Computed values

| Crystal | Space group | System | Functional | Remark | Result | experimental value |
|---|---|---|---|---|---|---|
| monoclinic Ag2 Al1 B1 Se2 Te2 | C2, #5 | - | DFT-PBEsol | doubtful | hole mass (harmonic mean over directions) 0.652 m_e | - |
| trigonal Al6 N5 P1 | P31m, #157 | - | DFT-PBEsol | - | theoretical smallest direct gap 3.148 eV | - |
| cubic Nb1 Pt1 Tl1 | F-43m, #216 | - | QSGW | - | theoretical smallest direct gap 1.018 eV | - |
| YGaN2 | R3m | - | rev-vdW-DF2 | doubtful | hole mass (harmonic mean over directions) 1.812 m_e | - |
| TiHfIr2 | P4/mmm | - | DFT (LDA) | - | volume 15.3 Å³ per atom | - |
| rhombohedral Ga2 Hf1 Mg1 O6 | R3, #146 | -1.2% [11-20] uniaxial strain | DFT-PBEsol | - | volume 10.5 Å³ per atom | - |
| MoCr7 | I4/mmm | -1% biaxial strain in the (001) plane | DFT-r2SCAN | - | strain normal to the (001) plane 0.608 % | - |
| rocksalt strontium sulfide | - | -0.8% [111] uniaxial strain | mBEEF | - | energy relative to the unstrained cell 0.487 meV/atom; uniaxial stress, positive in tension -0.570 GPa | - |
| cubic Co3 Fe1 Mn4 | Im-3m, #229 | - | DFT-HSE06 | - | theoretical band gap 0.00 eV | - |
| tetragonal C1 Si7 | I-42m, #121 | - | DFT-r2SCAN | - | theoretical band gap 0.59 eV | - |
| tetragonal ordered Sr0.5Ca0.5S | P4/mmm, #123 | -1.5% isotropic strain within the (001) plane | DFT-r2SCAN | - | lattice constant a 4.103 Å; lattice constant c 5.917 Å; density 3.198 g/cm³; mean distance to the nearest neighbour 2.901 Å; shortest distance from Sr to its first shell of neighbours 2.901 Å; longest distance from Sr to its first shell of neighbours 2.959 Å | - |
| trigonal As1 Ga3 N2 | P3m1, #156 | (10-10)-plane biaxial strain: +2%, cell clamped out of plane | AM05 | - | density of states within about 0.4 eV of the Fermi level 0.102 states/eV per atom | - |
| GeHf3O8 | P2/m | - | DFT-PBEsol | - | volume 11.6 Å³ per atom | - |
| rhombohedral Ba1 Cr1 F6 | R-3m, #166 | -0.5% isotropic strain within the (0001) plane | DFT-r2SCAN | - | volume 13.8 Å³ per atom | unstrained Ba1 Cr1 F6 (R-3m): volume 13.83 Å³/atom (diffraction) |
| monoclinic As2 Lu6 P1 Sb3 | C2/m, #12 | - | DFT (LDA) | doubtful: it includes the strain energy of another functional's geometry | formation energy -1.26 eV per atom | - |
| Ti6O | P-31m | -1% biaxial strain in the (11-20) plane | DFT-HSE06 | - | lowest optical phonon at the zone centre (negative if imaginary) 176.0 cm⁻¹ | - |